{"formula": "YZnPO", "sg": "R-3m, no. 166", "xc": "HSE06, with r2SCAN's spin-orbit correction", "calculated absorber band gap in the cell [eV]": 2.00}
{"formula": "Zn2HfO4", "sg": "P4322", "xc": "the RPA on the bulk modulus (on r2SCAN's orbitals)", "RPA bulk modulus [GPa]": 177}
{"formula": "GeAsSe", "sg": "Pnna, no. 52", "measured": "volume = 24.94 Å³/atom (diffraction)", "xc": "r2SCAN+rVV10", "mean atomic volume [A^3/atom]": 25.7}
{"formula": "Cs2KMnF6", "sg": "I4/mmm, no. 139", "xc": "derived from the RPA on the spins' coupling (on r2SCAN+U's orbitals)", "ΔE_RPA = E(FM) − E(lowest antiparallel order) [meV per magnetic atom]": 0.1}
{"formula": "ThCo2Sn2", "sg": "P4/nmm, no. 129", "xc": "PBEsol+DMFT at 600 K with a fixed double counting", "percentage of magnetic-ion-derived states at the poorer edge of the DMFT gap Eg, reported as 0 if Eg is zero or set by a wide band [%]": 0.00}
{"formula": "MnCo3", "sg": "Pmmn, no. 59", "xc": "r2SCAN+DMFT at 600 K with a fixed double counting, paramagnetic", "band gap of the paramagnetic state from DMFT [eV]": 0.0, "largest DMFT instantaneous local moment m_inst along the spin quantisation axis [μ_B]": 3.10, "DMFT local moment m_loc on long timescales [μ_B]": 2.61}
{"formula": "Ba4FeNbO8", "sg": "P21/c, no. 14", "case": "(101) facet", "xc": "DFT (r2SCAN)", "γ_surf [J m-2]": 0.69}
{"formula": "half-Heusler ZrNiSn", "sg": "F-43m", "measured": "smallest direct gap = 1.0 eV (half-Heusler, single crystal, optical reflectivity with Kramers-Kronig analysis)", "xc": "hybrid DFT (HSE06)", "calculated minimum direct band gap [eV]": 1.23}
{"formula": "SnTe2", "sg": "P-3m1, no. 164", "xc": "rev-vdW-DF2", "theoretical density [g/cm3]": 6.61, "formation energy ΔEcp relative to the most competing phases [meV per atom]": 70, "Fermi-level density of states [per eV per atom]": 0.55}
{"formula": "beta-DyAl3", "sg": "R-3m", "xc": "DFT (r2SCAN)", "bulk modulus B [GPa]": 82}
{"formula": "beta-ZrNCl", "xc": "diffusion Monte Carlo on cohesion (with LDA's fixed nodes)", "diffusion Monte Carlo cohesive energy [eV per atom]": 6.197}
{"formula": "GeSiTe3", "sg": "P-31m, no. 162", "xc": "r2SCAN+rVV10", "bulk modulus B [GPa]": 31}